Task: estimate the r2SCAN result for Cu<sub>23</sub>Sc<sub>6</sub> [Fm-3m, No. 225].
Answer: mean atomic volume 14 Å³ per atom

Task: estimate the r²SCAN+rVV10 result for spinel Sn<sub>2</sub>GeN<sub>4</sub>.
Answer: mean atomic volume 12 Å³ per atom

Task: estimate the r2SCAN result for Mg8Hg4Ti8O11 [R-3m].
Answer: mean atomic volume 12 Å³ per atom

Task: estimate the HSEsol result for Ba6Bi6ICl29 [C2].
Answer: mean atomic volume 37 Å³ per atom

Task: estimate the HSE06 result for Ca<sub>3</sub>Ga<sub>3</sub>Ge<sub>2</sub>TaO<sub>14</sub> [P321, No. 150].
Answer: mean atomic volume 13 Å³ per atom

Task: estimate the r2SCAN result for Sc2ZrTl2B4 [P-3m1].
Answer: mean atomic volume 15 Å³ per atom

Q: What does r2SCAN give for Ge<sub>11</sub>RuSi<sub>12</sub>O<sub>48</sub> [C2, No. 5]?
A: The mean atomic volume is 13 Å³ per atom.

Task: estimate the r2SCAN result for Zr4Mn3Fe3Ni2 [Amm2].
Answer: mean atomic volume 15 Å³ per atom

Task: estimate the r2SCAN result for CaB<sub>2</sub>C<sub>2</sub> [P4/mbm, No. 127].
Answer: mean atomic volume 11 Å³ per atom

Q: What does r2SCAN give for rubidium peroxide [P-62m, No. 189]?
A: The mean atomic volume is 21 Å³ per atom.

Task: estimate the r²SCAN+U result for 3R delafossite CuYO<sub>2</sub>.
Answer: mean atomic volume 15 Å³ per atom

Q: What does r2SCAN give for AlHfSi [Cmcm, No. 63]?
A: The mean atomic volume is 17 Å³ per atom.

Q: What does r2SCAN give for GaBiBa<sub>2</sub>O<sub>6</sub> [Fm-3m, No. 225]?
A: The mean atomic volume is 14 Å³ per atom.

Q: What does HSE06 give for OsTi<sub>7</sub>Al<sub>16</sub>O<sub>40</sub> [Pmm2, No. 25]?
A: The mean atomic volume is 10 Å³ per atom.

Q: What does r²SCAN+rVV10 give for Sc<sub>4</sub>Sb<sub>3</sub>Te [Cmmm, No. 65]?
A: The mean atomic volume is 25 Å³ per atom.

Q: What does r²SCAN+rVV10 give for Zr<sub>5</sub>In<sub>2</sub>Te<sub>8</sub> [C2/m, No. 12]?
A: The mean atomic volume is 29 Å³ per atom.

Task: estimate the r2SCAN result for Ga<sub>2</sub>ZnCu<sub>3</sub>Ni<sub>8</sub>Ge<sub>5</sub> [Pm, No. 6].
Answer: mean atomic volume 13 Å³ per atom

Q: What does r2SCAN give for NbGa<sub>24</sub>B<sub>7</sub>N<sub>32</sub> [P1, No. 1]?
A: The mean atomic volume is 11 Å³ per atom.

Q: What does r2SCAN give for Pd<sub>2</sub>BiTe<sub>2</sub> [P6<sub>3</sub>/mmc, No. 194]?
A: The mean atomic volume is 25 Å³ per atom.

Task: estimate the rev-vdW-DF2 result for boron monosulfide [P-3c1, No. 165].
Answer: mean atomic volume 14 Å³ per atom

Task: estimate the r2SCAN result for La<sub>4</sub>CaO<sub>6</sub> [C2/m, No. 12].
Answer: mean atomic volume 18 Å³ per atom

Q: What does r²SCAN+rVV10 give for strontium metasilicate [Cmcm, No. 63]?
A: The mean atomic volume is 15 Å³ per atom.
Experiment gives SrSiO3 (C2/c) a volume of 14.87 Å³/atom (293 K, diffraction).

Q: What does r²SCAN+U give for Bi7Ni3GaSiO24 [P2/c]?
A: The mean atomic volume is 12 Å³ per atom.

Task: estimate the r²SCANh result for Ag<sub>23</sub>PbHgO<sub>32</sub>P<sub>7</sub> [P1, No. 1].
Answer: mean atomic volume 14 Å³ per atom

Task: estimate the r2SCAN result for Cs4Nb4Mo3O14 [P-6].
Answer: mean atomic volume 15 Å³ per atom

Q: What does r2SCAN give for ordered ScTe<sub>0.5</sub>S<sub>0.5</sub> [R-3m, No. 166]?
A: The mean atomic volume is 21 Å³ per atom.

Task: estimate the HSE06 result for Zn3O2F2 [I41md] (no spin).
Answer: mean atomic volume 12 Å³ per atom

Task: estimate the r2SCAN result for CaAlBO4 [P21].
Answer: mean atomic volume 11 Å³ per atom
Experimentally, CaAlBO4 (Ccc2) has a volume of 12.89 Å³/atom (diffraction).

Task: estimate the r2SCAN result for Ga<sub>3</sub>Tl<sub>2</sub>Li<sub>3</sub>K<sub>4</sub>F<sub>18</sub> [Immm, No. 71].
Answer: mean atomic volume 13 Å³ per atom

Q: What does r2SCAN give for OsMn<sub>31</sub>N<sub>32</sub> [Pm-3m, No. 221]?
A: The mean atomic volume is 9 Å³ per atom.

Task: estimate the r²SCAN+rVV10 result for ordered Ba<sub>0.5</sub>Sr<sub>1.5</sub>InO<sub>3</sub>Cl [P-42<sub>1</sub>m, No. 113].
Answer: mean atomic volume 18 Å³ per atom

Task: estimate the r2SCAN result for Hg<sub>2</sub>Hf<sub>5</sub>B<sub>8</sub> [P-3m1, No. 164].
Answer: mean atomic volume 12 Å³ per atom